{"compound": "PbSe", "space_group": "Fm-3m", "system": "on the lattice of SnSe", "method": "LDA", "bulk modulus [GPa]": 74, "experiment": "PbSe (rock salt, Fm-3m): bulk modulus 47.9 GPa (298 K, high-pressure neutron powder diffraction)"}
{"compound": "monoclinic ZrTa5N6", "space_group": "C2/m", "method": "PBEsol", "volume [Å³ per atom]": 11}
{"compound": "ZrReS4", "space_group": "P-6m2", "system": "-0.5% biaxial strain in the (0001) plane", "method": "PBE+D3(BJ)", "lattice constant a [Å]": 3.362, "lattice constant c [Å]": 11.77, "density [g/cm³]": 5.848, "mean distance to the nearest neighbour [Å]": 2.472, "shortest distance from Zr to its first shell of neighbours [Å]": 2.531, "longest distance from Zr to its first shell of neighbours [Å]": 2.531}
{"compound": "A7 antimony", "method": "PBEsol", "volume [Å³ per atom]": 30, "experiment": "volume 29.99 Å³/atom (78 K, diffraction)"}
{"compound": "tetragonal Fe5B2P", "space_group": "I4/mcm", "system": "+3% (001) biaxial strain", "method": "PET-OMat-S (machine-learned potential)", "energy relative to the unstrained cell [meV/atom]": 15.04, "mean in-plane stress, positive in tension [GPa]": 8.342}
{"compound": "monoclinic AlIn5N6", "space_group": "Cm", "method": "GFN1-xTB (tight binding)", "remark": "without LO-TO splitting", "highest zone-center phonon frequency [cm⁻¹]": 473}
{"compound": "InGa2AlO6", "space_group": "Cm", "system": "+1.6% biaxial strain in the (001) plane", "method": "PBEsol", "lattice constant a [Å]": 12.73, "lattice constant b [Å]": 3.159, "lattice constant c [Å]": 5.853, "density [g/cm³]": 5.463, "mean distance to the nearest neighbour [Å]": 1.864, "shortest distance from Al to its first shell of neighbours [Å]": 1.761}
{"compound": "α-germanium telluride", "system": "-1% (0001) biaxial strain", "method": "LDA", "volume [Å³ per atom]": 25, "experiment": "unstrained GeTe (Fm-3m): volume 27.16 Å³/atom (diffraction)"}
{"compound": "monoclinic CdZn5S3Se3", "space_group": "Cm", "system": "-1.5% (100) biaxial strain", "method": "Stillinger-Weber (force field)", "energy relative to the unstrained cell [meV/atom]": 4.812, "mean in-plane stress, positive in tension [GPa]": -2.330}
{"compound": "hexagonal Ca3Ag3PAs2", "space_group": "P-6", "method": "PBEsol", "remark": "doubtful", "elastic constant C44 [GPa]": 47.92, "Poisson's ratio (Hill average)": 0.249, "longitudinal speed of sound in a polycrystal [km/s]": 4.794, "transverse speed of sound in a polycrystal [km/s]": 2.773, "elastic Debye temperature [K]": 337.1}
{"compound": "CdMn2ZnTe4", "space_group": "Cm", "method": "PBEsol", "shortest distance from Cd to its first shell of neighbours [Å]": 2.806, "longest distance from Cd to its first shell of neighbours [Å]": 2.813}
{"compound": "SrO", "space_group": "P63/mmc", "system": "started as wurtzite", "method": "GW (G0W0@PBE)", "calculated smallest direct gap [eV]": 4.017, "experiment": "SrO (NaCl structure, Fm-3m): smallest direct gap 5.79 eV (2 K, at X)"}
{"compound": "trigonal GeSi3", "space_group": "P3m1", "method": "r2SCAN", "calculated band gap [eV]": 0.6}
{"compound": "rhombohedral AgAsSe2", "space_group": "R-3m", "system": "at 1 gigapascals", "method": "PBE", "volume [Å³ per atom]": 21, "experiment": "AgAsSe2 (R-3m) at ambient pressure: volume 22.54 Å³/atom (diffraction)"}
{"compound": "ScGa2AlO6", "space_group": "Cm", "method": "SevenNet-l3i5 (machine-learned potential)", "bulk modulus [GPa]": 150}
{"compound": "cubic Rb2AgMnF6", "space_group": "Fm-3m", "system": "+1.6% strain applied along the [111] axis", "method": "vdW-DF-cx", "density of states within about 0.2 eV of the Fermi level [states/eV per atom]": 0.221, "spin polarisation near the Fermi level [%]": 100, "largest spin moment on one atom [μB]": 3.662}
{"compound": "rhombohedral Sc2PbHfO6", "space_group": "R-3", "system": "at 3 gigapascals", "method": "PBEsol", "volume [Å³ per atom]": 14}
{"compound": "HfTe2", "space_group": "P-3m1", "method": "r2SCAN+rVV10", "lowest optical phonon at the zone centre (negative if imaginary) [cm⁻¹]": 94.43}
{"compound": "beta-silicon carbide", "method": "HSE06@PBE", "calculated smallest direct gap [eV]": 5.770, "experiment": "smallest direct gap 6.0 eV (cubic, 300 K)"}
{"compound": "CuAu-I-type Ga2AsSb", "system": "-1% strain applied along the [001] axis", "method": "CHGNet 0.3.0+D3(BJ) (machine-learned potential)", "volume [Å³ per atom]": 25}
{"compound": "triclinic Sr2MnS3O9", "space_group": "P-1", "method": "r2SCAN", "net magnetic moment [μB per atom]": 0.3}
{"compound": "tetragonal AgCoAl", "space_group": "I4mm", "system": "(001) biaxial strain, ε∥ = +4.5%, ε⊥ = 0", "method": "revPBE", "density of states within about 0.2 eV of the Fermi level [states/eV per atom]": 0.525}
{"compound": "In2GaAlO6", "space_group": "R3", "method": "LDA", "mean electron effective mass [electron masses]": 0.21}
{"compound": "orthorhombic TaCrMo2P4", "space_group": "Pmm2", "method": "PBEsol", "formation energy [eV per atom]": -0.7}